Q: What does r2SCAN give for the 121Sb Mössbauer parameters of rhombohedral Li6BiSb (space group No. 166)?
A: The isomer shift against InSb (Sb) is 1.82 mm/s, the quadrupole coupling (Sb) is 0.30 mm/s, the field gradient Vzz (Sb) is -0.69 ×10²¹ V/m² and the field gradient's asymmetry (Sb) is 0.00.

Q: What does r2SCAN+rVV10 shifted to the HSE06 gap give for orthorhombic Cs2Li2ZrTe4 (space group No. 21)?
A: The computed onset above band gap is 0.39 eV, the onset of direct absorption at 10 per μm is 3.04 eV, the direct absorption at 589 nm is 0.00 per μm and the efficiency of an ideal solar cell 0.5 μm thick by direct absorption is 8.3 %.

Task: estimate the r2SCAN+rVV10 result for Sr2CuZn (space group R3m).
Answer: field gradient Vzz (Cu) 3.85 ×10²¹ V/m², field gradient's asymmetry (Cu) 0.00, quadrupole coupling size (Cu) 20.5 MHz, highest NQR line (Cu) 10.2 MHz, field gradient Vzz (Zn) 5.25 ×10²¹ V/m² and field gradient's asymmetry (Zn) 0.00

Q: What does r2SCAN+rVV10 give for hexagonal GaS (space group No. 187)?
A: The elastic constant (C11) is 124 GPa, the elastic constant (C12) is 33.5 GPa, the elastic constant (C13) is 10.6 GPa, the elastic constant (C33) is 34.6 GPa and the elastic constant (C44) is 10.2 GPa.

Q: What does r2SCAN+rVV10 give for trigonal TaW2Se2S4 (space group No. 156)?
A: The formation energy is -0.86 eV/atom.

Q: What does r2SCAN give for orthorhombic VSi2 (space group No. 70)?
A: The reflectance (450 nm) is 43 %, the reflectance (550 nm) is 49 %, the reflectance (633 nm) is 52 % and the reflectance (650 nm) is 52 %.

Q: What does r2SCAN give for trigonal RbIrPbH6 (space group No. 156)?
A: The energy above hull is 28 meV/atom, the cohesive energy is 2.95 eV/atom, the density is 6.32 g/cm³ and the formation energy with spin-orbit coupling is -0.183 eV/atom.

Task: estimate the r2SCAN result for orthorhombic V2Rh3Ir3 (space group No. 38).
Answer: states at Fermi level with spin-orbit coupling 0.46 per eV per atom and cohesive energy with spin-orbit coupling 6.02 eV/atom

Q: What does r2SCAN give for tetragonal Na5CuO4 (space group No. 129)?
A: The electron density of states mass is 0.95 m_e, the effective density of conduction states at 300 K is 2.3e+19 per cm³, the distance to the next conduction band is 0.86 eV, the hole mass is 2.6 m_e, the hole density of states mass is 2.8 m_e and the effective density of valence states at 300 K is 1.2e+20 per cm³.

Task: estimate the r2SCAN result for trigonal GaAmTeO6 (space group No. 163).
Answer: mean Bader charge (Ga) 2.02 e, mean Bader charge (Am) 2.26 e, mean Bader charge (Te) 3.43 e and mean Bader charge (O) -1.28 e

Task: estimate the r2SCAN result for B33 TiNi (space group No. 63).
Answer: permittivity at 633 nm (ε1) 2.3 and permittivity at 633 nm (ε2) 22

Task: estimate the r2SCAN+rVV10 result for monoclinic CsHfS3 (space group No. 15).
Answer: distance to the next valence band 0.00 eV

Q: What does r2SCAN give for hexagonal HfCrGe (space group No. 189) (remark: metallic, and in good metals electrons carry most of the heat)?
A: The bulk over shear modulus is 1.44, the longitudinal sound speed is 5.05 km/s, the transverse sound speed is 3.03 km/s, the mean sound speed is 3.35 km/s, the Debye temperature is 393 K and the minimum lattice thermal conductivity is 0.96 W/(m K).

Task: estimate the r2SCAN result for the 197Au Mössbauer parameters of cubic Pt4AuSe8 (space group No. 216).
Answer: quadrupole splitting (Au) 0.00 mm/s

Q: What does r2SCAN give for Li3Pt2P (space group I41/amd)?
A: The unscreened plasma energy of free electrons is 3.89 eV, the least unscreened plasma energy over polarisations is 3.13 eV, the lowest plasmon is 14.58 eV, the sunlight absorbed by an opaque piece is 44 %, the daylight through a 10 nm film is 23 % and the width of hyperbolic range is 0.00 eV.

Task: estimate the r2SCAN result for cubic TiFeIrSn (space group No. 216).
Answer: sizes of spin moments (with spin-orbit coupling, Fe) 2.29 μB

Task: estimate the HSE06 result for trigonal Sn3As2Te6 (space group No. 147).
Answer: computed band gap with spin-orbit coupling 0.00 eV

Task: estimate the r2SCAN result for orthorhombic MoRu6Al5 (space group No. 71).
Answer: interband ε2 (3 eV) 23 and interband ε2 (5 eV) 8.5

Q: What does r2SCAN give for Pd6CuGa (space group P4/mmm)?
A: The formation energy is -0.25 eV/atom.

Q: What does r2SCAN+U give for triclinic TiV7O12 (space group No. 1)?
A: The largest spin moment within a sphere is 1.77 μB.

Q: What does r2SCAN give for orthorhombic In13Bi3 (space group No. 38)?
A: The electrons per atom (filled shells, Bi 6p) is 3.0 and the band centre from the Fermi level (filled shells, Bi 6p) is -2.75 eV.

Task: estimate the r2SCAN result for monoclinic FeNb2Se4 (space group No. 12) (remark: With all its spins parallel, the crystal lies 68 meV per spin above this order in r2SCAN, which is far more than in the model. So its spins don't follow the model, and none of these values can be relied on).
Answer: mean spins with what they induce (Fe) 3.76 μB

Q: What does r2SCAN+rVV10 give for tetragonal Rb2PaI2Br4 (space group No. 139)?
A: The largest spin moment within a sphere is 0.96 μB.

Task: estimate the r2SCAN result for orthorhombic Cu2AgZn (space group No. 59).
Answer: plasma frequency 8.33 eV, rms Fermi velocity 11.7 ×10⁵ m/s, resistivity times mean free path 8.59 ×10⁻¹⁶ Ω m², lowest plasma frequency 7.76 eV, highest plasma frequency 9.34 eV and resistivity times mean free path along best axis 6.96 ×10⁻¹⁶ Ω m²

Q: What does r2SCAN give for orthorhombic W5Cr (space group No. 65)?
A: The elastic constant (C11) is 511 GPa, the elastic constant (C12) is 222 GPa, the elastic constant (C13) is 200 GPa, the elastic constant (C22) is 507 GPa, the elastic constant (C23) is 191 GPa and the elastic constant (C33) is 539 GPa.

Task: estimate the r2SCAN result for tetragonal MoNi3Zn2 (space group No. 123).
Answer: colour CIELAB (L*) 81, colour CIELAB (a*) 1, colour CIELAB (b*) 7 and colour CIELAB (C*) 7

Task: estimate the r2SCAN result for trigonal LiPdRhF6 (space group No. 163).
Answer: electron effective mass 17.00 m_e

Q: What does r2SCAN+rVV10 shifted to the HSE06 gap give for C13H17N7O (space group P-1)?
A: The onset of direct absorption at 1 per μm is 4.08 eV, the computed onset above band gap is 0.01 eV, the onset of direct absorption at 10 per μm is 4.11 eV, the direct absorption at 589 nm is 0.00 per μm and the efficiency of an ideal solar cell 0.5 μm thick by direct absorption is 0.0 %.

Q: What does r2SCAN give for BaRu2AsP (space group I4mm)?
A: The nearest neighbours (Ru–P) is 2.31 Å, the nearest neighbours (Ru–As) is 2.42 Å and the nearest neighbours (Ba–As) is 3.45 Å.

Q: What does r2SCAN+rVV10 give for triclinic C10H20O4 (space group No. 2)?
A: The energy above hull is 137 meV/atom, the cohesive energy is 4.33 eV/atom and the density is 1.31 g/cm³.

Task: estimate the r2SCAN result for La3CoNi (space group C2/m).
Answer: quadrupole coupling size (Ni) 17.7 MHz and highest NQR line (Ni) 9.76 MHz

Q: What does GW (G0W0 from r2SCAN) give for NaYS2 (space group R-3m)?
A: The computed least direct gap is 4.91 eV, the quasiparticle weight at valence top is 0.78, the quasiparticle weight at conduction bottom is 0.81, the computed band gap with spin-orbit coupling is 3.98 eV and the computed least direct gap with spin-orbit coupling is 4.88 eV.
In the lab, NaYS2 (R-3m) shows a band gap of 4.01 eV (doped, band edge in photoluminescence excitation).